Simulation summary

Task: estimate the r2SCAN result for Hf2Sn (No. 140) (remark: doubtful).
Answer: density of states within about 0.2 eV of the Fermi level 0.309 states/eV per atom

Task: estimate the r2SCAN result for CrGeV6 (No. 200) (ε_[001] = -2.4%, uniaxial).
Answer: density 6.920 g/cm³, mean distance to the nearest neighbour 2.352 Å, shortest distance from V to its first shell of neighbours 2.222 Å, longest distance from V to its first shell of neighbours 2.891 Å and mean transverse strain 0.716 %

Task: estimate the PBEsol result for SiC (P3m1) (+1% biaxial strain in the (11-20) plane).
Answer: lattice constant a 3.099 Å, lattice constant c 12.72 Å, density 3.167 g/cm³, mean distance to the nearest neighbour 1.891 Å, shortest distance from Si to its first shell of neighbours 1.890 Å and longest distance from Si to its first shell of neighbours 1.909 Å
In experiments on unstrained SiC (hexagonal, P63mc), the density is 3.21 g/cm³ (293 K).

Task: estimate the PBEsol result for TiO2 (P63/mmc).
Answer: volume 24.2 Å³ per atom
In the lab, TiO2 (P42/mnm) shows a volume of 10.39 Å³/atom (diffraction).

Q: What does PBEsol give for Li4YSc3Te8 (C2/m) (remark: without LO-TO splitting)?
A: The highest zone-center phonon frequency is 321 cm⁻¹.

Task: estimate the PBEsol result for Ba3O6Sn2Sr (No. 164).
Answer: hole mass (harmonic mean over directions) 0.835 m_e

Q: What does MACE-MPA-0 (machine-learned potential) give for Ba3Cu4Sb4 (No. 12)?
A: The formation energy is -0.57 eV per atom.

Task: estimate the revTPSS result for MoAl12 (Im-3).
Answer: theoretical band gap 0.00 eV

Q: What does HSE06 give for Mg2Pb2Se5Sn (No. 107)?
A: The theoretical band gap is 1.01 eV.

Task: estimate the r2SCAN result for Au2Ga2In (No. 194) (ε_[0001] = +2%, uniaxial).
Answer: volume 20.3 Å³ per atom

Q: What does r2SCAN+SOC give for NpAsTe (P4/nmm) (+1% uniaxial strain along [001])?
A: The net magnetic moment is 1.14 μB per atom.

Q: What does DD-r2SCANH give for AsITe (No. 156)?
A: The theoretical smallest direct gap is 1.505 eV.

Q: What does PBEsol give for HfO4Ti (No. 113)?
A: The hole mass (harmonic mean over directions) is 2.329 m_e.

Q: What does HSE06+D3 give for CO2 (No. 60) (at a pressure of 2 GPa)?
A: The lattice constant a is 4.589 Å, the lattice constant b is 6.061 Å, the lattice constant c is 5.633 Å, the density is 1.866 g/cm³, the mean distance to the nearest neighbour is 1.161 Å and the shortest distance from C to its first shell of neighbours is 1.161 Å.
As measured, CO2 (dry ice, Pa-3) at ambient pressure has a density of 1.563 g/cm³.

Q: What does PBEsol give for C2Ge3Si3 (No. 25)?
A: The volume is 15.7 Å³ per atom.

Task: estimate the PBEsol result for Fe5Pt3 (I-4m2) (at 6 GPa).
Answer: density of states within about 0.2 eV of the Fermi level 1.039 states/eV per atom, spin polarisation near the Fermi level -16.17 % and largest spin moment on one atom 2.804 μB

Task: estimate the HSE06 result for Ge5Se8Sn3 (No. 8) (Cm-type order, 25% pairs of dissimilar atoms).
Answer: theoretical smallest direct gap 1.426 eV

Task: estimate the DD-r2SCANH result for F6Te (No. 229) (at a pressure of 6 GPa).
Answer: theoretical band gap 11.65 eV

Q: What does PBEsol give for FeNi3 (No. 139) (in the Ni3Al lattice)?
A: The bulk modulus is 191 GPa.

Task: estimate the r2SCAN result for RuAl2 (Fddd).
Answer: elastic Debye temperature 591.4 K
Measurements on it find a Debye temperature of 520 K (orthorhombic TiSi2 type, ceramic, from elastic constants, ultrasonic pulse echo).

Q: What does MS-PBEl give for Ca3HfO7Sn (No. 107) (remark: doubtful: it includes the strain energy of another functional's geometry)?
A: The formation energy is -2.69 eV per atom.

Q: What does PBEsol give for CoN3Sr3 (No. 63)?
A: The largest spin moment on one atom is 1.166 μB.

Task: estimate the r2SCAN+D4 result for C5H5FIN (P21/m).
Answer: mean electron effective mass 2.36 electron masses

Q: What does HSE06 give for F8NiSn2Sr (No. 10)?
A: The largest spin moment on one atom is 1.790 μB.

Q: What does DD-r2SCANH give for HfOSe (No. 129) (-2.25% biaxial strain parallel to (110), zero out-of-plane strain)?
A: The theoretical band gap is 1.48 eV.

Task: estimate the PBEsol+SOC result for scheelite-type AsO4Sm ((001)-plane biaxial strain: +1.6%).
Answer: net magnetic moment 0.83 μB per atom

Task: estimate the LDA result for BiCdInTe (No. 160).
Answer: lowest optical phonon at the zone centre (negative if imaginary) 24.61 cm⁻¹

Q: What does B3LYP give for MnBr2 (P4/nbm)?
A: The theoretical band gap is 3.76 eV.
In the lab, MnBr2 (P-3m1) shows a band gap of 5.1 eV (film, 2 layers, 1.7 K, scanning tunnelling spectroscopy).

Q: What does BLYP give for ferroelectric orthorhombic HfO2 (remark: doubtful: it includes the strain energy of another functional's geometry)?
A: The formation energy is -3.63 eV per atom.
Measurements on HfO2 (monoclinic, P21/c) find a formation enthalpy of -1113 kJ/mol, or -3.845 eV/atom (298 K).

Task: estimate the BEEF-vdW result for Fe5NiPt4 (No. 123) (ε_[001] = -1.5%, uniaxial).
Answer: net magnetic moment 1.62 μB per atom

Task: estimate the r2SCAN-L result for Mg2O7Ru2 (No. 227).
Answer: density of states within about 0.4 eV of the Fermi level 0.678 states/eV per atom

Task: estimate the r2SCAN result for Co7Mn (No. 225) (at a pressure of 3 GPa).
Answer: density of states within about 0.2 eV of the Fermi level 0.614 states/eV per atom, spin polarisation near the Fermi level -57.43 % and largest spin moment on one atom 3.359 μB